Computed values

formula & space group & system & experimental value & theory & result \\
\hline
Ag2AuIn5Bi & I-4m2 & - & - & PBEsol, at 300 K with vibrations & vibrationally corrected PBEsol equilibrium volume at 300 K 24.77 A^3/atom \\
Sr2La3Sb3As & P63/mcm & - & - & r2SCAN meta-GGA & magnetic moment per atom 0.09 Bohr magnetons per atom \\
VCrCl$_4$ & #15 & - & - & a study of an altermagnet's splitting in HSE06 (with r2SCAN+U+rVV10's k-mesh correction) & average altermagnetic spin splitting (HSE06) 0.059 eV \\
SnCuPd$_2$ & #225 & compare: mixture & - & RPBE against the same mixture & RPBE reaction energy for formation from the competing phases 8 meV/atom \\
Rh$_5$V$_3$ & #38 & - & - & r2SCAN meta-GGA & formation enthalpy -0.41 eV/atom \\
MnBi$_4$Se$_7$ & #12 & - & - & r2SCAN+rVV10 & cell volume per atom 27.4 A^3/atom \\
Mo$_2$Sc$_3$Rb$_5$S$_{10}$ & #12 & - & - & r2SCAN meta-GGA & formation enthalpy -1.58 eV/atom \\
AgSbP$_2$Se$_6$ & #163 & no spin & - & r2SCAN meta-GGA & cell volume per atom 26.9 A^3/atom \\
VO$_3$H$_2$ & #15 & - & - & r2SCAN+U & formation enthalpy -1.78 eV/atom \\
PbSeO$_3$ & #11 & - & density 7 g/cm³ (monoclinic, 298 K) & r2SCAN meta-GGA & ρ 6.95 g/cm³; formation energy with respect to competing phases -57 meV/atom; cohesive energy E$_c$ 3.89 eV/atom \\
TiLi$_2$TeO$_6$ & #34 & - & - & DFT (PBE) & formation enthalpy -1.99 eV/atom \\
AlReSi & #129 & - & - & r2SCAN meta-GGA & cell volume per atom 13.5 A^3/atom \\
RhEu$_2$H$_5$ & #107 & - & - & r2SCAN meta-GGA & cell volume per atom 12.9 A^3/atom \\
TcTi$_2$ & #139 & - & - & DFT (PBEsol) & formation enthalpy -0.35 eV/atom \\
LiCsSO$_4$ & #216 & - & LiCsSO4 (Pnma): volume 16.25 Å³/atom (diffraction) & r2SCAN meta-GGA & cell volume per atom 17.0 A^3/atom \\
LaSiPS$_2$ & #9 & - & - & HSE06 hybrid DFT & computed electronic band gap 2.49 eV \\